compound & symmetry & theory & average volume per atom [Å³/atom] & lab value \\
\hline
KNaPdO2 & #44 & r2SCAN+rVV10 & 14 & - \\
Rb$_2$CoI$_4$ & P2$_1$/m & r2SCAN+U & 45 & volume = 43.51 Å³/atom (diffraction) \\